DFT results

Crystal; Symmetry; System; experiment; Method; Remark; Result
ordered Ga0.2Al0.8As; R3m; (0001) in-plane biaxial strain of +3.6%, no out-of-plane cell relaxation; -; PBE; -; "elastic strain energy 28.76 meV/atom; mean biaxial stress (tension positive) 5.040 GPa"
WMoO6; P4/mmm; P4/mmm order with 67% unlike pairs; -; MACE-MPA-0 (machine-learned potential); -; total-energy difference E − E(ordered Fm-3m) 1.294 meV/atom
MnMoGe2; P21; -2% biaxial strain in the (001) plane; -; LDA; -; "density of states within about 0.2 eV of the Fermi energy 0.745 states/eV per atom; spin polarization near the Fermi level 4.94 %; highest spin moment of any atom 2.104 Bohr magnetons"
cubic AlP; -; under biaxial strain of -2% in the (110) plane; -; PBE; -; V/N 20.3 Å3/atom
Fe2MnNi6Pt3; Pmm2; -; -; AM05; -; magnetic moment per atom 1.18 μB/atom
Gd3ZnC; Pm-3m; -; -; PBE; -; "ρ_calc 7.567 g/cm3; average nearest-neighbor distance 2.674 Å; lattice parameter a 4.939 Å; average nearest-neighbor distance at the 12-coordinate Zn site 3.493 Å"
B6La; Pm-3m; -; formation enthalpy = -400.4 kJ/mol (298 K, solution calorimetry in Pt); r2SCAN+rVV10; -; E_f -0.63 eV atom⁻¹
Fe2NiPd; P3m1; -; -; EAM (force field); -; "second-order elastic constant C44 35.10 GPa; VRH Poisson's ratio 0.358; longitudinal acoustic velocity (polycrystalline average) 4.509 km s⁻¹; shear sound speed (polycrystalline) 2.118 km s⁻¹; Debye temperature (elastic) 305.8 K"
HgI2-type Cl2Zn; -; -; Cl2Zn (P21/c): volume = 25.33 Å³/atom (diffraction); revPBE+D3(BJ); -; V/N 23.5 Å3/atom
ordered InTe0.6S0.4; I4/mmm; -; -; PET-MAD-S 1.6 (machine-learned potential); -; wavenumber of the lowest-lying optical phonon at the Brillouin zone centre (negative if imaginary) -63.16 cm-1
AlO3Y; R-3c; under biaxial strain of +0.75% in the (0001) plane; unstrained AlO3Y (P63/mmc): volume = 12.34 Å³/atom (diffraction); PBEsol; -; V/N 10.2 Å3/atom
AlAsPTl; Pmm2; at 1 GPa; -; HSE06; -; calculated direct gap Eg,dir 0.578 eV
Ga2GeO7Si; Cm; -; -; SevenNet-0 (machine-learned potential); -; incompressibility 127 GPa
Co2PtPdSi4; Pm; -; -; PBEsol; -; "ρ_calc 8.502 g/cm3; average nearest-neighbor distance 2.293 Å; lattice parameter a 5.282 Å; b lattice parameter 3.323 Å; c-axis length 5.917 Å; β angle of the conventional unit cell 90.07 deg"
GeZn2; Fm-3m; -; -; PET-OMat-S (machine-learned potential); without LO-TO splitting; highest Γ-point phonon frequency 134 cm-1
KLaMn2O6; P4/mmm; treated as non-magnetic; -; PBEsol; -; "density of states within about 0.2 eV of the Fermi energy 0.759 states/eV per atom; ΔE vs. FM start 568.2 meV per Mn atom"
K2Ni6O7; P4_2/mnm; -; -; PBE+U; -; magnetic moment per atom 0.00 μB/atom
Al3AsP4Sb2; R3m; -; -; MACE-MPA-0 (machine-learned potential); without LO-TO splitting; highest Γ-point phonon frequency 402 cm-1
TiWZn6; P4/mmm; -; -; LDA; -; density of states within about 0.2 eV of the Fermi energy 0.348 states/eV per atom
P2S3; C2/m; -; -; PBE+D3(BJ); without LO-TO splitting; highest Γ-point phonon frequency 448 cm-1
β-GaN; -; uniaxially strained by +1.5% along [111]; -; PBE; -; "elastic strain energy 2.702 meV/atom; stress along the uniaxial loading direction (positive for tension) 5.016 GPa"
wurtzite AlSb; P63mc; +4.5% shear strain between [11-20] and [0001]; -; PBE; -; wavenumber of the lowest-lying optical phonon at the Brillouin zone centre (negative if imaginary) 47.06 cm-1
B2 AlCo; Pm-3m; -; Debye temperature = 630 K (calorimetric, adiabatic low-temperature calorimetry); vdW-DF-cx; -; "second-order elastic constant C44 147.9 GPa; VRH Poisson's ratio 0.244; longitudinal acoustic velocity (polycrystalline average) 7.277 km s⁻¹; shear sound speed (polycrystalline) 4.236 km s⁻¹; Debye temperature (elastic) 620.5 K"
cubic spinel In2O4Zn; -; uniaxially strained by +2% along [110]; -; PBE0@PBE; -; calculated direct gap Eg,dir 3.540 eV
MoS3SeTi; P3m1; -; -; GFN1-xTB (tight binding); doubtful: it relaxed to a cell whose proportions differ from the given one's by over 8%; "second-order elastic constant C33 78.97 GPa; second-order elastic constant C44 3.46 GPa; VRH Poisson's ratio 0.354"
Ba2H3NO6; P-62m; on the lattice of Sr2H3NO6; -; PBEsol; -; electron band mass 3.21 mₑ
ordered Hf0.5Zr0.5O2; P-4m2; at 2 GPa; -; PBE; doubtful; hole eff. mass (directional harmonic avg.) 1.596 mₑ
GeGa4Te7; P-3m1; -; -; LAK; -; calculated energy band gap 0.00 eV
Pt2Rh; P-3m1; under biaxial strain of +1.5% in the (0001) plane; -; CHGNet 0.3.0 (machine-learned potential); -; wavenumber of the lowest-lying optical phonon at the Brillouin zone centre (negative if imaginary) 42.51 cm-1
ordered Ge0.5Si0.5O2; I-4; (110) in-plane biaxial strain of +1.5%, no out-of-plane cell relaxation; -; PBE; -; "average nearest-neighbor distance 1.669 Å; shortest bond length from Ge to its first coordination sphere 1.772 Å; maximum distance from Ge to its first-shell neighbors 1.772 Å"
AlCuN2Rb; P-4m2; under biaxial strain of -1% in the (001) plane; -; LDA; -; calculated energy band gap 0.00 eV
S2Sn; I-42d; under biaxial strain of +1.2% in the (001) plane; unstrained S2Sn (P-3m1): electronic permittivity = 7.6 (in the basal plane, infrared reflectivity); PBE; -; "wavenumber of the lowest-lying optical phonon at the Brillouin zone centre (negative if imaginary) 64.97 cm-1; mean electronic dielectric constant ε∞ 5.155"